{"formula": "Cr3Si-type Nb3Sb", "xc": "PET-OMat-S (machine-learned potential)", "volume [Å³ per atom]": 18.8, "lab value": "volume 18.24 Å³/atom (diffraction)"}
{"formula": "MgYCuP2", "sg": "P3m1", "xc": "PET-OMAD-S (machine-learned potential)", "bulk modulus [GPa]": 80}
{"formula": "Ta2NiIrP2", "sg": "Pmn21", "case": "2 + 2 superlattice", "xc": "HSE06", "remark": "doubtful: it includes the strain energy of another functional's geometry", "formation energy [eV per atom]": -0.83}
{"formula": "LaYAu2O4", "sg": "P-6m2", "case": "2 + 2 superlattice", "xc": "MACE-MPA-0 (machine-learned potential)", "shear modulus (Hill average) [GPa]": 27.89, "Young's modulus (Hill average) [GPa]": 76.87, "Poisson's ratio (Hill average)": 0.378, "longitudinal speed of sound in a polycrystal [km/s]": 4.274, "transverse speed of sound in a polycrystal [km/s]": 1.893, "elastic Debye temperature [K]": 241.4}
{"formula": "AgCu2", "sg": "Cmcm", "xc": "MACE-MPA-0 (machine-learned potential)", "bulk modulus [GPa]": 110}
{"formula": "ZrV2C", "sg": "Cmcm", "xc": "PBEsol", "formation energy [eV per atom]": -0.37}
{"formula": "Na2SrSe2", "sg": "P-3m1", "xc": "PBEsol", "formation energy [eV per atom]": -1.43}
{"formula": "InGaV2O8", "sg": "P2", "case": "1 + 1 superlattice", "xc": "r2SCAN", "volume [Å³ per atom]": 10.4}